Relaxed structures from a DFT study of Si on S's site in ZnS (F-43m)

They can include metastable forms and reference structures, such as a clean host or a free molecule. Learned potentials proposed many of the starting structures, and made any amorphous part.

A periodic cell (S26SiZn27, charge +2), relaxed in r2SCAN:
54
Lattice="-8.0852 0 8.0852 0 8.0852 8.0852 -8.0852 8.0852 0" pbc="T T T"
Si -7.361 8.921 1.98
Zn -5.346 8.165 2.863
S -8.932 9.244 3.552
S -4.011 3.997 3.982
S -6.692 6.58 4.066
Zn -5.363 5.296 5.412
Zn -10.773 5.412 5.394
Zn -7.941 8.002 5.405
Zn -2.7 8.014 5.405
Zn -5.342 10.788 5.449
Zn -2.901 2.916 5.6
S -4.033 6.647 6.748
S -9.43 6.797 6.702
S -12.121 9.396 6.744
S -6.702 9.41 6.723
S -9.365 12.077 6.715
S -6.795 3.993 6.76
Zn -5.187 2.916 7.889
Zn -13.5 5.459 8.112
Zn -8.073 5.484 8.057
Zn -10.736 8.089 8.136
Zn -5.361 8.062 8.062
Zn -8.037 10.731 8.1
Zn -10.784 13.377 8.075
S -9.509 4.15 9.347
S -6.723 6.754 9.428
S -9.411 9.436 9.447
S -4.019 9.414 9.401
S -6.708 12.101 9.412
S -9.435 14.682 9.392
S -12.185 6.837 9.46
S -12.141 12.077 9.502
Zn -2.705 8.007 10.64
Zn -5.397 10.732 10.738
Zn -10.837 5.502 10.757
Zn -5.352 5.487 10.777
Zn -8.085 8.085 10.783
Zn -10.743 10.739 10.829
Zn -8.08 13.373 10.781
Zn -8.359 3.338 11.057
S -9.423 6.718 12.13
S -6.745 9.436 12.112
S -12.08 14.884 12.135
S -12.073 9.442 12.221
S -9.447 12.122 12.151
S -14.731 12.232 12.209
Zn -5.431 8.096 13.436
Zn -8.121 10.744 13.443
Zn -8.056 5.495 13.537
S -9.516 9.447 14.767
S -12.145 12.207 14.844
S -14.842 14.925 14.879
Zn -8.232 8.181 16.117
Zn -10.831 10.789 16.122

A periodic cell (S63SiZn64, charge +4), relaxed in r2SCAN with forces of up to 0.13 eV/Å left:
128
Lattice="-10.7802 0 10.7802 0 10.7802 10.7802 -10.7802 10.7802 0" pbc="T T T"
Zn -2.717 0.092 2.71
Zn -2.732 5.41 2.677
Zn -10.688 8.057 2.707
Zn -0.292 3.016 3.02
Zn -7.77 10.489 3.018
S -4.038 4.03 4.026
S -6.752 6.742 4.024
S -9.444 9.437 4.092
S -12.125 12.122 4.095
Zn -5.425 5.357 5.34
Zn -2.746 2.702 5.436
Zn -0.029 5.441 5.432
Zn -8.087 8.034 5.431
Zn -5.361 10.773 5.413
Zn -10.778 10.788 5.484
Zn -8.103 13.48 5.468
S -6.756 4.024 6.712
S -9.47 6.719 6.729
S -4.056 6.725 6.696
S -12.145 9.415 6.733
S -6.749 9.44 6.746
S -14.837 12.094 6.732
S -9.436 12.133 6.783
S -12.131 14.823 6.756
Zn -5.406 2.674 8.033
Zn -2.788 5.312 7.999
Zn -8.119 5.367 8.031
Zn -5.502 7.979 7.975
Zn -10.804 8.077 8.087
Zn -13.482 10.762 8.089
Zn -8.108 10.766 8.12
Zn -10.799 13.467 8.124
Zn -5.419 13.501 8.126
Zn -8.08 16.166 8.118
S -9.502 4.022 9.401
S -12.145 6.725 9.422
S -6.77 6.69 9.436
S -14.833 9.415 9.421
S -9.457 9.416 9.425
S -4.009 9.402 9.439
S -17.526 12.071 9.402
S -12.143 12.108 9.427
S -6.741 12.119 9.434
S -14.863 14.804 9.439
S -9.455 14.839 9.437
S -12.177 17.601 9.469
Zn -1.7 9.19 10.064
Zn -3.488 7.324 10.371
Zn -8.094 2.691 10.575
Zn -10.79 5.427 10.763
Zn -13.474 8.088 10.764
Zn -8.125 8.086 10.763
Zn -16.127 10.777 10.762
Zn -10.793 10.774 10.777
Zn -5.45 10.818 10.829
Si -21.131 11.197 10.832
Zn -13.475 13.445 10.761
Zn -8.103 13.476 10.78
Zn -2.706 13.474 10.78
Zn -16.391 15.952 10.788
Zn -10.764 16.133 10.834
Zn -8.081 18.857 10.78
S -12.128 4.036 12.096
S -14.828 6.735 12.101
S -9.446 6.73 12.113
S -17.518 9.439 12.099
S -12.139 9.423 12.111
S -6.756 9.417 12.102
S -14.83 12.122 12.114
S -9.446 12.124 12.104
S -4.037 12.129 12.101
S -12.146 14.808 12.104
S -6.736 14.819 12.1
S -9.423 17.522 12.102
S -11.74 20.59 12.089
S -17.703 14.64 12.158
S -15.056 17.283 12.233
Zn -10.796 8.095 13.447
Zn -13.47 10.771 13.446
Zn -8.105 10.79 13.446
Zn -8.125 5.41 13.464
Zn -16.153 8.054 13.458
Zn -5.47 8.106 13.499
Zn -16.156 13.442 13.461
Zn -10.778 13.463 13.45
Zn -5.411 13.488 13.463
Zn -13.456 16.093 13.5
Zn -8.071 16.147 13.46
S -12.129 6.723 14.799
S -14.842 9.443 14.802
S -9.435 9.419 14.789
S -12.147 12.129 14.789
S -6.736 12.111 14.787
S -14.857 14.795 14.825
S -9.445 14.822 14.789
S -17.552 17.491 14.829
S -12.138 17.547 14.752
S -14.788 20.2 14.75
S -17.509 12.156 14.879
S -20.2 14.854 14.887
Zn -13.507 8.06 16.088
Zn -8.098 8.095 16.139
Zn -10.762 10.803 16.074
Zn -5.385 10.769 16.121
Zn -13.474 13.473 16.133
Zn -8.086 13.473 16.112
Zn -10.792 16.171 16.12
Zn -16.178 16.168 16.175
Zn -13.478 18.863 16.157
S -12.136 9.429 17.434
S -9.44 12.113 17.465
S -14.835 12.162 17.533
S -17.52 14.835 17.541
S -12.148 14.818 17.483
S -20.205 17.532 17.547
S -14.821 17.511 17.494
S -17.512 20.189 17.482
Zn -10.777 8.12 18.732
Zn -13.475 10.791 18.682
Zn -8.051 10.797 18.757
Zn -10.77 13.488 18.753
Zn -13.479 16.176 18.845
Zn -16.158 18.857 18.842
S -14.796 14.811 20.208
S -17.526 17.544 20.207
S -12.018 12.008 20.253
S -20.298 20.322 20.252
Zn -16.173 16.17 21.548

A periodic cell (S26SiZn27, charge +3, atomic moments summing to 0.5 μB), relaxed in r2SCAN:
54
Lattice="-8.0852 0 8.0852 0 8.0852 8.0852 -8.0852 8.0852 0" pbc="T T T"
Zn -2.718 5.343 2.683
Zn -0.265 2.833 2.834
Zn -5.188 7.732 2.895
S -4.054 4.011 4.028
S -9.446 9.388 4.047
S -6.786 6.694 4.055
Zn -2.714 2.686 5.368
Zn -5.401 5.343 5.363
Zn -10.779 5.398 5.393
Zn -0.11 5.444 5.438
Zn -2.669 7.981 5.417
Zn -8.092 8.078 5.411
Zn -5.421 10.794 5.572
S -6.789 4.031 6.713
S -9.436 6.729 6.731
S -4.091 6.717 6.713
S -12.121 9.387 6.719
S -9.446 12.095 6.727
S -6.762 9.402 6.753
Zn -5.242 2.84 7.808
Zn -0.294 7.81 7.794
Zn -2.65 5.443 7.977
Zn -8.097 5.407 8.071
Zn -10.757 8.078 8.075
Zn -5.395 8.089 8.09
Zn -2.742 10.746 8.089
Zn -8.086 10.777 8.085
Zn -5.426 13.43 8.093
S -9.453 4.031 9.38
S -12.114 6.694 9.382
S -6.767 6.744 9.403
S -9.418 9.401 9.407
S -4.061 9.417 9.426
S -6.746 12.097 9.422
S -9.456 14.789 9.445
S -12.151 12.101 9.472
Si -13.696 10.633 10.567
Zn -8.076 13.428 10.745
Zn -5.395 5.579 10.781
Zn -8.081 8.088 10.774
Zn -2.731 8.099 10.752
Zn -10.599 10.791 10.751
Zn -5.402 10.766 10.768
S -12.209 9.509 12.047
S -9.458 6.719 12.08
S -6.745 9.416 12.108
S -14.787 12.11 12.112
S -9.424 12.141 12.143
S -12.106 14.841 12.147
Zn -5.419 8.097 13.438
Zn -8.081 10.747 13.425
S -9.484 9.441 14.769
S -12.111 12.14 14.836
S -14.813 14.794 14.802

A periodic cell (S26SiZn27, atomic moments summing to 1.1 μB), relaxed in r2SCAN:
54
Lattice="-8.0852 0 8.0852 0 8.0852 8.0852 -8.0852 8.0852 0" pbc="T T T"
Zn -8.061 5.425 2.699
Zn -2.702 5.378 2.688
Zn -0.069 2.743 2.763
S -4.04 4.024 4.044
S -6.692 6.731 4.048
S -9.444 9.392 4.058
Zn -5.384 5.387 5.388
Zn -2.692 8.041 5.395
Zn -8.053 8.055 5.381
Zn -10.781 10.771 5.393
Zn -5.382 10.781 5.398
Zn -8.091 13.474 5.396
S -6.749 4.038 6.726
S -9.432 6.732 6.74
S -4.037 6.711 6.748
S -12.115 9.397 6.735
S -6.732 9.42 6.736
S -9.429 12.104 6.744
Zn -5.339 2.75 8.012
Zn -13.491 5.429 8.092
Zn -8.087 5.393 8.086
Zn -10.761 8.073 8.108
Zn -5.388 8.077 8.081
Zn -8.071 10.778 8.095
Zn -2.728 10.787 8.059
Zn -10.768 13.469 8.094
S -9.446 4.03 9.416
S -6.738 6.726 9.435
S -9.423 9.432 9.447
S -4.047 9.425 9.424
S -12.114 12.114 9.449
S -6.733 12.132 9.438
S -9.434 14.818 9.423
S -12.114 6.729 9.453
Si -14.805 9.372 9.452
Zn -8.086 8.081 10.786
Zn -2.716 8.068 10.769
Zn -13.393 8.167 10.829
Zn -10.753 10.783 10.808
Zn -5.393 10.776 10.773
Zn -13.481 13.469 10.783
S -9.435 6.711 12.118
S -6.736 9.423 12.132
S -14.819 12.119 12.141
S -9.417 12.151 12.12
S -12.137 14.814 12.134
S -12.06 9.443 12.198
Zn -8.095 10.78 13.46
Zn -10.781 13.473 13.476
Zn -13.507 16.145 13.495
S -9.496 9.453 14.762
S -12.148 12.153 14.832
S -14.865 14.819 14.831
Zn -8.161 8.185 16.131

A periodic cell (S26SiZn27, charge +4), relaxed in HSE06 with forces of up to 0.13 eV/Å left:
54
Lattice="-8.0852 0 8.0852 0 8.0852 8.0852 -8.0852 8.0852 0" pbc="T T T"
Zn -2.737 5.318 2.651
Zn -0.31 2.861 2.861
Zn -5.17 7.682 2.915
S -4.059 3.999 4.022
S -9.441 9.375 4.047
S -6.802 6.7 4.058
Zn -5.434 5.316 5.342
Zn -2.724 2.665 5.354
Zn -10.775 5.402 5.398
Zn -8.094 8.076 5.426
Zn -0.15 5.504 5.483
Zn -2.611 7.919 5.477
Zn -5.413 10.794 5.629
S -6.807 4.027 6.718
S -9.435 6.728 6.731
S -4.126 6.71 6.708
S -12.119 9.372 6.723
S -9.442 12.081 6.731
S -6.763 9.396 6.758
Zn -5.21 2.875 7.749
Zn -0.277 7.828 7.809
Zn -2.6 5.508 7.934
Zn -8.101 5.417 8.068
Zn -10.744 8.073 8.072
Zn -5.404 8.105 8.109
Zn -2.752 10.748 8.098
Zn -8.074 10.767 8.098
Zn -5.417 13.419 8.099
S -9.445 4.025 9.367
S -12.112 6.701 9.368
S -6.774 6.747 9.396
S -9.417 9.395 9.405
S -4.063 9.42 9.431
S -6.751 12.102 9.416
S -9.446 14.788 9.454
S -12.232 12.033 9.551
Si -13.713 10.62 10.56
Zn -5.39 5.653 10.783
Zn -8.065 8.104 10.764
Zn -2.736 8.107 10.754
Zn -10.547 10.79 10.759
Zn -5.413 10.766 10.759
Zn -8.07 13.414 10.754
S -9.462 6.713 12.048
S -12.288 9.577 11.97
S -14.708 12.049 12.041
S -6.741 9.415 12.107
S -9.426 12.147 12.156
S -12.091 14.85 12.16
Zn -5.416 8.104 13.431
Zn -8.075 10.748 13.411
S -9.484 9.448 14.768
S -12.098 12.145 14.836
S -14.804 14.791 14.808

A periodic cell (S26SiZn27, charge +3, net moment 1 μB), relaxed in HSE06:
54
Lattice="-8.0852 0 8.0852 0 8.0852 8.0852 -8.0852 8.0852 0" pbc="T T T"
Zn -5.37 5.359 0.061
Zn -8.019 5.374 2.713
Zn -2.789 5.449 2.685
Zn -0.484 2.934 2.84
S -4.062 4.044 4.024
S -6.735 6.838 3.98
S -9.486 9.376 4.035
Zn -5.384 5.475 5.287
Zn -2.772 2.664 5.351
Zn -10.769 5.399 5.406
Zn -8.07 8.1 5.401
Zn -0.172 5.469 5.549
Zn -2.572 7.994 5.505
Zn -5.266 10.674 5.531
S -6.818 4.174 6.612
S -9.455 6.782 6.715
S -12.171 9.398 6.729
S -6.732 9.41 6.749
S -9.439 12.004 6.742
S -4.041 6.686 6.768
Zn -5.355 2.899 7.681
Zn -0.236 7.778 7.878
Zn -2.619 5.392 7.983
Zn -8.114 5.468 8.052
Zn -10.771 8.102 8.095
Zn -5.388 8.079 8.089
Zn -8.032 10.743 8.134
Zn -2.747 10.756 8.081
S -9.538 4.14 9.343
S -6.745 6.728 9.414
S -12.172 6.814 9.425
S -9.411 9.402 9.433
S -4.061 9.418 9.423
S -6.724 12.114 9.446
S -9.474 14.74 9.476
S -12.217 11.896 9.558
Si -13.924 10.529 10.204
Zn -5.377 5.516 10.748
Zn -8.06 8.081 10.775
Zn -2.77 8.073 10.751
Zn -5.393 10.766 10.778
Zn -13.301 8.141 10.924
Zn -10.593 10.692 10.905
S -14.663 11.807 11.885
S -9.398 6.683 12.106
S -6.743 9.42 12.118
S -12.133 14.798 12.139
S -9.397 12.173 12.156
S -11.928 9.399 12.3
Zn -5.419 8.084 13.422
Zn -8.078 10.766 13.434
S -12.116 12.154 14.837
S -14.787 14.757 14.81
S -9.36 9.453 14.892

A periodic cell (S26SiZn27, charge +2), relaxed in HSE06:
54
Lattice="-8.0852 0 8.0852 0 8.0852 8.0852 -8.0852 8.0852 0" pbc="T T T"
Zn -5.442 5.443 0.01
Si -7.708 8.479 1.887
Zn -5.563 7.908 2.767
Zn -7.962 5.175 2.872
S -8.962 9.221 3.639
S -3.951 3.952 4.034
S -6.632 6.439 4.272
Zn -2.835 8.006 5.237
Zn -10.78 5.377 5.413
Zn -7.921 7.947 5.444
Zn -5.381 10.749 5.379
Zn -2.762 2.881 5.62
Zn -5.267 5.188 5.559
S -9.428 6.743 6.721
S -6.685 9.393 6.737
S -6.76 3.886 6.849
S -3.943 6.655 6.792
S -12.049 9.385 6.755
S -9.267 12.116 6.761
Zn -8.138 0.456 7.708
Zn -5.05 2.92 7.942
Zn -8.052 5.438 8.059
Zn -5.335 8.047 8.066
Zn -7.995 10.709 8.142
Zn -10.566 13.521 8.103
Zn -10.721 8.037 8.159
S -9.521 4.119 9.316
S -6.706 6.735 9.415
S -12.18 6.762 9.441
S -3.979 9.384 9.409
S -9.404 9.413 9.454
S -6.666 12.077 9.455
S -11.986 12.189 9.48
S -9.181 14.769 9.649
Zn -10.831 5.443 10.748
Zn -10.803 16.106 10.74
Zn -5.335 5.463 10.76
Zn -8.059 8.07 10.777
Zn -10.782 10.686 10.82
Zn -5.331 10.709 10.765
Zn -8.321 3.214 10.951
S -12.272 9.369 12.029
S -9.436 6.717 12.089
S -6.713 9.421 12.115
S -14.755 12.214 12.145
S -9.488 12.069 12.16
S -12.09 14.85 12.155
Zn -8.088 10.761 13.413
Zn -8.036 5.512 13.483
Zn -5.389 8.099 13.454
S -9.686 9.524 14.567
S -12.214 12.179 14.801
S -14.859 14.959 14.865
Zn -10.87 10.805 16.1

A periodic cell (S26SiZn27, charge +1, net moment 3 μB), relaxed in HSE06:
54
Lattice="-8.0852 0 8.0852 0 8.0852 8.0852 -8.0852 8.0852 0" pbc="T T T"
Zn -5.388 2.695 2.694
Zn -2.694 5.401 2.706
Zn -0.122 2.823 2.817
Zn -5.258 7.959 2.822
S -4.041 4.045 4.04
S -6.758 6.727 4.05
S -9.44 9.407 4.055
Zn -2.693 2.717 5.388
Zn -10.778 5.387 5.389
Zn -5.376 5.401 5.387
Zn -0.011 5.4 5.39
Zn -8.077 8.092 5.42
Zn -2.693 8.08 5.389
Zn -5.389 10.781 5.41
S -6.752 4.056 6.722
S -9.433 6.729 6.733
S -4.04 6.739 6.738
S -12.112 9.408 6.726
S -6.73 9.434 6.744
S -9.429 12.128 6.738
Zn -5.263 2.823 7.96
Zn -0.126 7.96 7.957
Zn -8.08 5.417 8.086
Zn -2.691 5.401 8.07
Zn -10.747 8.092 8.088
Zn -5.391 8.089 8.087
Zn -8.082 10.781 8.085
Zn -2.713 10.781 8.085
Zn -5.392 13.45 8.087
S -9.444 4.056 9.414
S -12.116 6.726 9.407
S -6.735 6.738 9.432
Si -14.822 9.446 9.43
S -9.423 9.434 9.437
S -4.046 9.433 9.427
S -6.734 12.115 9.433
S -12.109 12.141 9.451
S -9.439 14.811 9.458
Zn -5.391 5.418 10.777
Zn -8.08 8.089 10.776
Zn -2.724 8.093 10.776
Zn -10.757 10.781 10.778
Zn -8.078 13.451 10.776
S -9.429 6.739 12.127
S -12.113 9.45 12.139
S -6.74 9.433 12.121
S -14.802 12.14 12.143
S -9.429 12.125 12.128
S -12.12 14.815 12.132
Zn -5.392 8.093 13.443
Zn -8.081 10.782 13.454
S -9.442 9.449 14.81
S -12.124 12.124 14.822
S -14.796 14.812 14.813

A periodic cell (S26SiZn27, charge -2), relaxed in HSE06:
54
Lattice="-8.0852 0 8.0852 0 8.0852 8.0852 -8.0852 8.0852 0" pbc="T T T"
Zn -5.386 2.705 2.697
Zn -8.093 5.418 2.706
Zn -10.755 8.079 2.702
S -4.039 4.05 4.044
S -6.732 6.719 4.059
S -9.466 9.428 4.08
Zn -8.085 2.699 5.43
Zn -2.694 2.695 5.389
Zn -10.777 5.386 5.391
Zn -5.409 5.405 5.384
Zn -13.466 8.078 5.412
Zn -8.089 8.077 5.365
S -6.714 4.067 6.711
S -9.423 6.725 6.744
S -4.033 6.738 6.728
S -12.089 9.427 6.701
S -6.738 9.429 6.732
S -9.432 12.134 6.735
Zn -10.74 2.699 8.082
Zn -13.462 5.419 8.073
Zn -8.081 5.352 8.085
Zn -16.108 8.136 8.144
Zn -10.802 8.078 8.077
Zn -5.382 8.086 8.078
Zn -13.498 10.742 8.115
Zn -8.087 10.789 8.081
Zn -10.775 13.491 8.099
S -9.459 4.069 9.449
S -12.103 6.715 9.433
S -6.734 6.731 9.431
S -9.434 9.428 9.429
S -4.035 9.429 9.436
Si -14.822 9.477 9.427
S -6.735 12.132 9.431
S -12.093 12.158 9.42
S -9.453 14.798 9.433
Zn -13.536 8.14 10.71
Zn -10.783 5.404 10.761
Zn -8.087 8.086 10.784
Zn -16.14 10.743 10.752
Zn -10.814 10.786 10.783
Zn -13.474 13.443 10.78
S -9.438 6.738 12.133
S -12.114 9.417 12.136
S -6.731 9.429 12.133
S -9.429 12.111 12.13
S -12.128 14.81 12.124
S -14.835 12.157 12.158
Zn -13.469 10.785 13.437
Zn -10.779 8.129 13.472
Zn -16.152 13.49 13.478
S -9.443 9.414 14.812
S -12.123 12.112 14.824
S -14.82 14.799 14.799

A periodic cell (S26SiZn27, charge -1, net moment 1 μB), relaxed in HSE06:
54
Lattice="-8.0852 0 8.0852 0 8.0852 8.0852 -8.0852 8.0852 0" pbc="T T T"
Zn -5.388 2.695 2.693
Zn -8.089 5.4 2.697
Zn -2.694 5.383 2.692
Zn -10.74 8.098 2.684
Zn -5.394 8.065 2.704
S -4.031 4.019 4.048
S -9.385 9.471 3.998
S -6.739 6.689 4.078
Zn -10.779 5.395 5.389
Zn -5.385 5.382 5.387
Zn -13.48 8.098 5.424
Zn -8.077 8.097 5.354
Zn -2.693 8.079 5.388
Zn -10.779 10.741 5.388
Zn -8.086 13.466 5.389
S -6.77 4.085 6.707
S -4.039 6.717 6.738
S -9.447 6.774 6.723
S -6.732 9.429 6.731
S -9.438 12.103 6.729
S -12.17 9.471 6.782
Zn -13.467 5.401 8.081
Zn -8.105 5.424 8.065
Zn -10.816 8.098 8.092
Zn -5.382 8.087 8.077
Zn -8.084 10.78 8.084
Zn -10.778 13.465 8.083
Zn -8.076 16.151 8.075
Zn -5.48 2.821 8.162
S -9.453 4.077 9.403
S -12.096 6.696 9.434
S -6.734 6.741 9.432
Si -14.819 9.331 9.431
S -9.436 9.43 9.435
S -4.034 9.429 9.429
S -6.735 12.121 9.431
S -9.459 14.779 9.429
S -12.101 12.162 9.464
Zn -7.993 2.818 10.702
Zn -8.09 8.087 10.785
Zn -10.797 10.77 10.799
Zn -13.451 13.51 10.799
S -9.43 6.717 12.127
S -6.738 9.429 12.131
S -9.434 12.12 12.132
S -12.107 14.861 12.142
S -12.099 9.406 12.154
S -14.782 12.166 12.157
Zn -13.451 10.77 13.459
Zn -8.103 10.77 13.491
S -9.455 9.403 14.794
S -12.117 12.119 14.821
S -14.816 14.773 14.786
Zn -10.757 10.768 16.15

A periodic cell (S26SiZn27, charge +2, net moment 2 μB), relaxed in HSE06:
54
Lattice="-8.0852 0 8.0852 0 8.0852 8.0852 -8.0852 8.0852 0" pbc="T T T"
Si -7.456 9.095 2.089
Zn -5.32 7.945 2.869
S -9.037 9.272 3.668
S -3.999 3.983 3.986
S -6.722 6.562 4.081
Zn -5.343 5.281 5.409
Zn -7.978 7.999 5.411
Zn -2.698 8.048 5.414
Zn -5.354 10.763 5.431
Zn -2.77 2.828 5.485
S -4.023 6.646 6.739
S -9.434 6.763 6.698
S -12.076 9.389 6.705
S -6.698 9.387 6.723
S -9.356 12.07 6.716
S -6.772 3.982 6.758
Zn -5.148 2.895 7.859
Zn -8.063 5.471 8.043
Zn -0.157 7.951 8.038
Zn -5.35 8.047 8.067
Zn -10.729 8.077 8.116
Zn -8.036 10.711 8.09
Zn -2.711 10.764 8.069
Zn -10.784 13.363 8.059
Zn -5.389 13.45 8.1
S -9.519 4.18 9.344
S -6.707 6.729 9.427
S -12.169 6.782 9.414
S -9.402 9.405 9.441
S -4.006 9.39 9.415
S -6.707 12.067 9.418
S -9.453 14.645 9.435
S -12.133 12.063 9.49
Zn -2.695 8 10.691
Zn -5.378 10.714 10.746
Zn -8.103 3.311 10.82
Zn -10.82 5.484 10.786
Zn -5.328 5.469 10.783
Zn -8.064 8.063 10.781
Zn -10.75 10.706 10.806
Zn -8.076 13.334 10.788
S -9.422 6.733 12.141
S -6.723 9.409 12.118
S -12.067 14.853 12.15
S -12.126 9.407 12.164
S -9.444 12.061 12.158
S -14.712 12.262 12.238
Zn -5.405 8.076 13.444
Zn -8.069 5.482 13.537
Zn -8.091 10.711 13.461
Zn -10.763 13.453 13.476
S -9.445 9.409 14.839
S -12.114 12.136 14.834
S -14.789 14.87 14.889

A periodic cell (S26SiZn27, charge +1, net moment 1 μB), relaxed in HSE06:
54
Lattice="-8.0852 0 8.0852 0 8.0852 8.0852 -8.0852 8.0852 0" pbc="T T T"
Zn -5.4 5.389 0.013
Zn -8.068 5.414 2.676
Zn -2.706 5.375 2.69
Zn -5.288 8.104 2.823
Zn -0.29 2.984 2.977
S -4.026 4.002 4.041
S -6.715 6.729 4.049
S -9.43 9.378 4.041
Zn -10.78 5.402 5.381
Zn -5.372 5.384 5.362
Zn -2.687 8.021 5.38
Zn -8.039 8.064 5.414
Zn -10.8 10.747 5.411
Zn -5.359 10.755 5.425
Zn -8.08 13.46 5.402
S -6.774 4.074 6.694
S -4.035 6.699 6.735
S -9.442 6.751 6.733
S -6.726 9.425 6.747
S -9.429 12.088 6.725
S -12.17 9.396 6.78
Zn -5.298 2.907 7.961
Zn -8.077 5.435 8.07
Zn -10.764 8.075 8.123
Zn -5.377 8.07 8.07
Zn -8.075 10.772 8.094
Zn -2.737 10.762 8.051
Zn -10.753 13.468 8.072
Si -14.611 9.18 9.233
S -9.436 4.028 9.38
S -12.123 6.721 9.448
S -6.737 6.741 9.428
S -9.428 9.431 9.441
S -4.052 9.427 9.419
S -6.738 12.122 9.433
S -9.428 14.827 9.406
S -12.103 12.145 9.454
Zn -2.72 8.069 10.732
Zn -5.381 5.43 10.763
Zn -8.09 8.082 10.779
Zn -10.757 10.779 10.793
Zn -5.399 10.774 10.768
S -9.416 6.688 12.114
S -6.748 9.431 12.117
S -14.774 12.11 12.127
S -9.429 12.161 12.11
S -12.13 14.837 12.127
S -12.055 9.445 12.191
Zn -8.105 10.786 13.433
Zn -5.426 8.081 13.451
S -9.499 9.456 14.742
S -12.133 12.151 14.821
S -14.832 14.812 14.82
Zn -8.212 8.116 16.043

A periodic cell (S26SiZn27, charge +4), relaxed in DD-RSH-CAM:
54
Lattice="-8.0852 0 8.0852 0 8.0852 8.0852 -8.0852 8.0852 0" pbc="T T T"
Zn -2.736 5.318 2.641
Zn -0.294 2.836 2.833
Zn -5.197 7.705 2.887
S -4.059 4.017 4.026
S -6.803 6.702 4.047
S -9.427 9.376 4.05
Zn -2.734 2.655 5.344
Zn -5.444 5.32 5.345
Zn -10.769 5.4 5.4
Zn -8.091 8.069 5.425
Zn -0.139 5.485 5.472
Zn -2.617 7.927 5.471
Zn -5.407 10.798 5.635
S -6.813 4.024 6.722
S -9.436 6.732 6.734
S -4.12 6.705 6.707
S -12.117 9.373 6.733
S -9.457 12.071 6.715
S -6.768 9.402 6.755
Zn -5.238 2.849 7.766
Zn -0.249 7.846 7.834
Zn -2.61 5.489 7.945
Zn -8.102 5.418 8.066
Zn -10.745 8.07 8.078
Zn -5.403 8.101 8.099
Zn -2.748 10.746 8.094
Zn -8.075 10.777 8.096
Zn -5.427 13.423 8.098
S -9.44 4.024 9.359
S -12.121 6.702 9.366
S -6.774 6.75 9.396
S -9.416 9.402 9.402
S -4.059 9.414 9.423
S -6.741 12.096 9.431
S -9.461 14.801 9.455
S -12.238 12.029 9.557
Si -13.696 10.628 10.574
Zn -8.074 13.422 10.744
Zn -5.388 5.657 10.787
Zn -8.074 8.099 10.766
Zn -2.735 8.112 10.764
Zn -10.542 10.792 10.763
Zn -5.399 10.758 10.768
S -12.288 9.586 11.972
S -14.701 12.042 12.035
S -9.466 6.705 12.053
S -6.748 9.416 12.106
S -9.415 12.152 12.154
S -12.089 14.852 12.166
Zn -5.411 8.111 13.432
Zn -8.08 10.742 13.418
S -9.481 9.441 14.776
S -12.097 12.156 14.844
S -14.8 14.799 14.794

A periodic cell (S26SiZn27, charge +3, net moment 1 μB), relaxed in DD-RSH-CAM:
54
Lattice="-8.0852 0 8.0852 0 8.0852 8.0852 -8.0852 8.0852 0" pbc="T T T"
Zn -5.369 5.354 0.063
Zn -8.017 5.375 2.718
Zn -2.79 5.452 2.675
Zn -0.494 2.933 2.832
S -4.051 4.047 4.028
S -6.728 6.852 3.967
S -9.487 9.372 4.031
Zn -5.388 5.478 5.279
Zn -2.769 2.653 5.357
Zn -10.762 5.396 5.409
Zn -8.069 8.098 5.398
Zn -0.146 5.451 5.535
Zn -2.555 7.992 5.517
Zn -5.269 10.672 5.527
S -6.824 4.182 6.608
S -9.461 6.796 6.716
S -12.178 9.388 6.729
S -6.73 9.407 6.747
S -9.436 12.009 6.738
S -4.038 6.678 6.762
Zn -5.368 2.895 7.669
Zn -0.2 7.8 7.913
Zn -2.63 5.373 7.997
Zn -8.119 5.469 8.048
Zn -10.774 8.107 8.101
Zn -5.382 8.073 8.085
Zn -8.034 10.74 8.13
Zn -2.747 10.756 8.074
S -9.541 4.144 9.335
S -6.746 6.726 9.409
S -12.183 6.822 9.425
S -9.404 9.4 9.438
S -4.06 9.422 9.423
S -6.731 12.113 9.447
S -9.469 14.734 9.474
S -12.231 11.899 9.554
Si -13.93 10.557 10.215
Zn -2.767 8.065 10.747
Zn -5.379 5.523 10.754
Zn -8.061 8.07 10.781
Zn -5.391 10.771 10.781
Zn -13.305 8.149 10.914
Zn -10.601 10.686 10.901
S -14.672 11.82 11.892
S -9.399 6.671 12.11
S -6.747 9.425 12.115
S -9.403 12.167 12.147
S -12.13 14.799 12.146
S -11.927 9.392 12.306
Zn -5.429 8.078 13.422
Zn -8.082 10.768 13.434
S -12.121 12.155 14.831
S -14.784 14.752 14.817
S -9.344 9.457 14.906

A periodic cell (S26SiZn27, charge +2), relaxed in DD-RSH-CAM with forces of up to 0.12 eV/Å left:
54
Lattice="-8.0852 0 8.0852 0 8.0852 8.0852 -8.0852 8.0852 0" pbc="T T T"
Zn -5.45 5.451 0.011
Si -7.737 8.513 1.911
Zn -5.569 7.897 2.776
Zn -7.955 5.186 2.865
S -8.978 9.241 3.668
S -3.941 3.941 4.034
S -6.624 6.43 4.287
Zn -2.846 7.994 5.228
Zn -5.388 0.013 5.375
Zn -10.784 5.377 5.415
Zn -7.922 7.95 5.443
Zn -5.38 10.751 5.376
Zn -5.262 5.158 5.573
Zn -10.812 10.924 5.593
S -9.429 6.745 6.717
S -6.68 9.393 6.735
S -3.941 6.645 6.793
S -12.044 9.38 6.756
S -9.258 12.108 6.756
S -6.764 3.862 6.865
Zn -8.153 0.48 7.703
Zn -13.151 10.966 7.979
Zn -8.049 5.437 8.051
Zn -5.331 8.043 8.063
Zn -7.989 10.705 8.143
Zn -10.549 13.521 8.102
Zn -10.72 8.034 8.16
S -9.529 4.128 9.302
S -6.705 6.734 9.414
S -12.188 6.771 9.444
S -3.974 9.38 9.406
S -9.405 9.415 9.455
S -6.659 12.078 9.455
S -11.976 12.193 9.477
S -9.158 14.798 9.632
Zn -10.838 5.44 10.742
Zn -10.797 16.108 10.745
Zn -5.329 5.46 10.756
Zn -8.057 8.069 10.778
Zn -10.783 10.685 10.822
Zn -5.326 10.704 10.765
Zn -8.323 3.224 10.938
S -12.282 9.368 12.019
S -9.435 6.711 12.085
S -6.713 9.422 12.117
S -14.751 12.217 12.143
S -9.491 12.084 12.15
S -12.09 14.853 12.155
Zn -8.093 10.768 13.405
Zn -8.027 5.513 13.488
S -9.706 9.534 14.545
S -12.224 12.188 14.803
S -14.869 14.976 14.879
Zn -10.875 10.807 16.096
